Computed values

TiTaC2 (P4/mmm) by DFT (PBEsol) → lowest zone-center optical phonon frequency (negative if imaginary) 241.4 cm^-1
body-centered cubic Nb by DFT (PBE) → V/N 18.2 Å3/atom; vs measured: volume = 18.07 Å³/atom (diffraction)
trigonal N3Sc2Y (P-3m1, no. 164), [0001] axis strained uniaxially by +1% by DFT (PBE) (remark: without LO-TO splitting) → highest Γ-point phonon frequency 598 cm^-1
orthorhombic Nb3O8Zr (Cmmm, no. 65), +3.6% (010) biaxial strain by DFT (PBEsol) → V/N 10.8 Å3/atom
IrCo2Si6 (Immm) by r2SCAN meta-GGA → N(E) within ~0.2 eV of E_F 0.310 states/eV per atom
tetragonal Ag2BiNaTe4 (I-42m, no. 121) by DFT (PBE) → V/N 37.6 Å3/atom
monoclinic HfO2 (P2_1/c, no. 14), [010] axis strained uniaxially by -3% by PET-OMAD-S (machine-learned potential) → total energy per atom referenced to zero strain 7.617 meV per atom, stress along the uniaxial loading direction (positive for tension) -6.851 GPa
spinel Cr2FeO4 by r²SCAN+rVV10 → net magnetic moment μ 0.29 μB/atom; vs measured: saturation moment per atom = 0.12 μB (spinel, 4.2 K, at 10 kOe)